a (110)-oriented CoIrSiTi surface (No. 216) (film thickness 6.3 Å) was studied in DFT-r2SCAN (remark: not the ground state), where its work function φ equals 4.49 eV.
Within DFT-PBEsol, Al2NiRu (No. 123) is found to have a calculated band-gap energy of 0.00 eV.
A neutral vacant iodine site (VI) (site 1 of 2) in GeI2Sr4Te (No. 10) (32-atom host supercell, chemical potentials taken from the elemental phases) was studied in DFT-PBEsol, where its ΔEf equals 3.58 eV.
a (010)-oriented Cu2SiTe3 surface (No. 9) (film thickness 18.7 Å) was studied in MACE-MPA-0 (machine-learned potential), where its surface formation energy equals 0.29 J m⁻².
Within optB88-vdW, an ultrathin sheet of ReS3SeW is found to have an average DOS within approximately ±0.4 eV of the Fermi level of 0.415 states/eV per atom.
Cu substituting for Ni in La2NiPtO6 (C2/m) (1 in 4) was studied in DFT-r2SCAN (remark: not the ground state), where its unit-cell edge length a equals 9.749 Å, its lattice parameter b equals 5.489 Å, its cell parameter along the c axis equals 5.647 Å, its ⟨dNN⟩ (dopant site, 6-fold coordination) equals 2.049 Å and its relative variation of the volume per atom equals 0.321 %.
Within DFT-HSE06, a (100)-oriented CuIr2Sc3 surface (No. 65) (film thickness 4.6 Å) is found to have a calculated band-gap energy of 0.00 eV.
a (010)-oriented ordered Mg0.2Cd0.8Se surface (No. 8) (film thickness 4.3 Å) was studied in vdW-DF-cx, where its ionization energy equals 5.93 eV.
Within TPSS, FFeO4S (No. 15) (remark: not the ground state) is found to have a maximum spin magnetic moment on a single atom of 4.134 μ_B. Measurements on it find an ordered moment of 4.32 μB (for Fe, 2 K, neutron powder diffraction).
Within PET-MAD-S 1.6+D3(BJ) (machine-learned potential), ordered Ba0.25Sr0.75S (No. 123) is found to have a single-crystal elastic constant C44 of 25.53 GPa, a Voigt-Reuss-Hill Poisson ratio ν_VRH of 0.235, a longitudinal acoustic velocity (polycrystalline average) of 5.041 km/s, an aggregate shear-wave velocity VS of 2.967 km/s and a ΘD (elastic) of 319.9 K.
Within OFR2, a neutral Sb-on-In antisite (site 7 of 8) in In8P7Sb (R3m) (48-atom cell, from the pure elements) (remark: doubtful: it includes the strain energy of another functional's geometry) is found to have a ΔEf of 1.53 eV.
A neutral Cd vacancy (site 6 of 6) in Cd3HgS4 (P1) (32-atom cell, from the pure elements) was studied in r2SCAN+D3(BJ)+SOC (remark: doubtful: it includes the strain energy of another functional's geometry), where its ΔEf equals 4.54 eV.
A tellurium atom occupying a sulfur lattice site (TeS) (next to 6 Pb) in Pb3S2Se3Sn2 (No. 160) (substituted fraction x = 1/8) was studied in DFT-r2SCAN, where its substitution energy equals 0.60 eV.
Within SCAN, a (11-20)-oriented AgAlSe2 surface (No. 166) (film thickness 7.4 Å) is found to have an ionization energy of 6.16 eV.
Within DFT-r2SCAN, the (100) surface of CsCuSe (Cmcm) (5.4 Å film) is found to have an ionization energy of 1.94 eV.
Within r2SCAN+rVV10, a neutral vacant chlorine site (VCl) (site 1 of 2) in Ag2Cl6PbSn (No. 146) (supercell size: 30 atoms) is found to have a net spin magnetisation per cell of 1 μ_B and a maximum spin magnetic moment on a single atom of 0.105 μ_B.